In3GaAs2Bi2 (P-4m2, No. 115), at the lattice parameters of In3GaAs2Sb2; MACE-MPA-0+D3(BJ) (machine-learned potential); C44: 22.78 GPa; Poisson's ratio (Hill): 0.397; aggregate compressional wave velocity VP: 3.482 km s⁻¹; transverse elastic wave velocity in the polycrystal: 1.438 km s⁻¹; θD from elastic constants: 155.5 K
half-Heusler TiPdSn (F-43m); DFT-PBEsol; Poisson's ratio (Hill): 0.326; aggregate compressional wave velocity VP: 5.091 km s⁻¹; transverse elastic wave velocity in the polycrystal: 2.589 km s⁻¹; θD from elastic constants: 322.6 K
ScInN2 (R-3m, No. 166), under 12 GPa; DFT-PBEsol; cell volume per atom: 11.2 Å³/atom
V2NbTa2C5 (Immm), +2.4% uniaxial strain along [010]; DFT-PBE; longest center-to-vertex distance in the V coordination polyhedron: 2.245 Å; ⟨ε⊥⟩: -0.353 %
ZrCo6Ge3Si3 (P-6m2, No. 187), (0001) in-plane biaxial strain of +1%; SevenNet-l3i5 (machine-learned potential); cell volume per atom: 12.8 Å³/atom
CaF2-type NiSi2, -2.4% uniaxial strain parallel to [001]; PET-OMAD-S (machine-learned potential) (remark: without LO-TO splitting); ω_max(Γ): 346 cm-1
PbBr2 (P42/mnm, No. 136), (001) in-plane biaxial strain of +1%; HSE06@PBE; calculated Eg (direct): 3.274 eV; vs lab value: unstrained PbBr2 (Pnma): band gap = 4.1 eV (8 K, two-photon excitation spectroscopy)
SnReS2Se2 (P3m1, No. 156), (0001) in-plane biaxial strain of -3%; PBE+D3(BJ); cell volume per atom: 20.2 Å³/atom
Ruddlesden-Popper Ba2ZrO4 (I4/mmm, No. 139); DFT-PBEsol (remark: without LO-TO splitting); ω_max(Γ): 531 cm-1
In3GaSe4 (P3m1, No. 156); PBE+D3(BJ); ΔHf: -0.48 eV atom⁻¹
Zr3NiSi4 (Pm, No. 6); DFT-PBE; ΔHf: -0.64 eV atom⁻¹
AuCu3-type YIn3; CHGNet 0.3.0 (machine-learned potential); B0: 48 GPa